First-principles data

We ran r2SCAN on monoclinic ordered Mg$_{0.375}$Zn$_{0.25}$Cd$_{0.375}$S in Pm, monoclinic (remark: doubtful: it includes the strain energy of another functional's geometry) and found that its formation energy referenced to the Pm phases of Mg$_3$Zn$_5$S$_8$ and Mg$_3$Cd$_5$S$_8$ is 6.733 meV per atom.

We ran PET-OMat-S (machine-learned potential) on the (100) surface plane of monoclinic AgCuAl intermetallic in C2/m, monoclinic (6.6 Å film) and found that its surface energy γ is 1.10 J/m^2.

When a (110)-oriented zinc-blende gallium bismide surface (9.1 Å film) is calculated with WC, the CBM depth below vacuum is 3.78 eV.

When the Sc$_{Y}$ defect in half-Heusler yttrium platinum antimonide (1 in 8) is calculated with HSE06, the calculated width of the largest electronic gap close to E$_F$ is 0.757 eV and the calculated electronic gap between occupied and empty levels is 0.757 eV. Measurements on undoped YPtSb (F-43m) find a band gap of 0.16 eV (high-temperature resistivity).